Computed values

HBO in Pmmn
functional: HSE06+D3
computed band gap: 7.0 eV

PbBi2Te2Se2 in R-3m, (0001) surface
functional: r2SCAN+rVV10
surface energy: 0.1 J/m²

MgP₄Te in No. 4
functional: r2SCAN+rVV10
computed Kane energy of the transition across the least direct gap: 1.02 eV

BiRhSe in No. 198, (100) surface
functional: r2SCAN+rVV10
ionization energy: 4.7 eV

wurtzite-derived Mg₂PN₃
functional: r2SCAN
formation energy: -1.1 eV per atom

Au₂SnSb in No. 123
functional: r2SCAN
phonon-limited resistivity at 300 K along the best direction in r2SCAN: 10.88 μΩ cm
ratio of the highest to the lowest resistivity by direction in r2SCAN: 1.13
phonon-limited resistivity at 77 K by Ziman's formula in r2SCAN: 2.53 μΩ cm
rise of the phonon-limited resistivity with temperature at 300 K in r2SCAN: 0.340 % per K
Drude lifetime of the electrons at 300 K in r2SCAN: 4.8 fs
plasma energy in r2SCAN: 9.50 eV

Mo2TcSi in P42/mmc
functional: r2SCAN
density: 9.25 g/cm³
energy above competing phases: 43 meV/atom
cohesive energy: 5.83 eV/atom
states at Fermi level: 0.55 per eV per atom

nickel orthotellurate in No. 146
functional: r2SCANh
computed least direct gap: 3.15 eV
density: 6.45 g/cm³
energy above competing phases: -38 meV/atom
expt.: optical gap = 2.6 eV (roughly, the onset of strong interband transitions, at 4.2 and 300 K, from optical transmittance, on a single crystal)